Calculations on In substituting for Cd in CdZn4Te5 (Cm) (1 in 5) with DFT (r2SCAN) yield a unit-cell parameter a of 14.59 Å, a lattice parameter b of 4.377 Å, a unit-cell parameter c of 10.79 Å, a ⟨dNN⟩ (dopant site, 4-fold coordination) of 2.927 Å and a volume change per atom of 0.780 %.

Calculations on rhombohedral B12SbP (R3m) with DFT (r2SCAN) yield a hole effective mass (harmonic mean over directions) of 0.622 m0.

Calculations on Co incorporated on the Al sublattice in orthorhombic AlY3O6 (Cmc2_1) (1 of 4 replaced) with hybrid DFT (HSE06) yield a theoretical largest gap near EF of 3.413 eV, a theoretical electronic gap between occupied and empty levels of 3.413 eV, a net spin magnetisation per cell of 4 μ_B and a maximum atom-resolved spin moment of 2.959 μ_B.

Calculations on W2NiIr3Co2 (Pm) with DFT (r2SCAN) (remark: doubtful: the cells may be in different spin or electronic states, so their differences needn't come from the stated change) yield a density of electronic states g(E) within roughly 0.4 eV on either side of the Fermi level of 0.740 states/eV per atom and a formation energy referenced to the Ama2 phases of WIr2Co and WNi2Co of 40.35 meV/atom.

Calculations on Br incorporated on the Se sublattice (site 5 of 5) in monoclinic Hf4S2Se5Te (Pm) (1 of 10 replaced) with rVV10 (remark: doubtful) yield a net spin magnetisation per cell of 0.151 μ_B and a maximum atom-resolved spin moment of 0.028 μ_B.

Calculations on the (11-20) surface of rhombohedral Al3Ag3Co (R3m) (d_slab = 7.1 Å) with EAM (force field) yield a surface energy of 1.15 J/m^2.

Calculations on the (001) surface of tetragonal TlKCl4 (I4_1/a) (d_slab = 11.3 Å) with DFT (r2SCAN) yield an electron affinity of 5.06 eV.

Calculations on Cd substituting for Zn (site 1 of 3) in CaZn11 (I41/amd) (1 in 22) with r2SCAN-L (remark: doubtful: it includes the strain energy of another functional's geometry) yield a substitution energy of -0.01 eV.

With DFT (PBEsol), we obtain for Zn incorporated on the Zr sublattice in cubic BZO (1 of 8 replaced) a theoretical largest gap near EF of 2.876 eV and a theoretical electronic gap between occupied and empty levels of 0.000 eV. As measured, undoped BaZrO3 (Pm-3m) has a band gap of 5.1 eV (powder, UV-vis diffuse reflectance).

Calculations on the (111) surface of AuCu3-type Sn3Yb (d_slab = 10.7 Å) with DFT (PBEsol) yield a work function of 3.87 eV.

Calculations on cubic Pt3PdFe12 (Im-3m) with EAM (force field) yield an atomic volume of 12.1 A^3/atom.

With HSEsol, we obtain for a (001)-oriented film of Cu4Pt (t ≈ 7 Å, outermost Cu atoms replaced with Ag) a theoretical energy band gap of 0.00 eV.

With rVV10, we obtain for Br incorporated on the S sublattice (site 5 of 6) in anorpiment (arsenic(III) sulfide) (1 of 24 replaced) (remark: doubtful) a theoretical largest gap near EF of 0.649 eV. As measured, undoped As2S3 (amorphous) has an optical gap of 2.27 eV.

With hybrid DFT (HSE06), we obtain for trigonal LaSrNaBr6 (P3) a theoretical largest gap near EF of 5.132 eV and a theoretical electronic gap between occupied and empty levels of 5.132 eV.

Calculations on Pb incorporated on the Pt sublattice (8-fold site) in monoclinic Pt2Te (C2/m) (1 of 24 replaced) with PET-OMAD-S (machine-learned potential) yield a substitution energy of 0.51 eV.

With hybrid DFT (HSE06), we obtain for a neutral N monovacancy (next to 1 Al, 2 Ga and 1 Sc) in tetragonal Al2Ga3Sc3N8 (P-4) (32 atoms/cell) (remark: doubtful: a hybrid seldom loses a moment, so this one has probably kept a false state from its start) a theoretical largest gap near EF of 1.850 eV, a theoretical electronic gap between occupied and empty levels of 0.000 eV, a net spin magnetisation per cell of 0.000 μ_B and a maximum atom-resolved spin moment of 0.000 μ_B.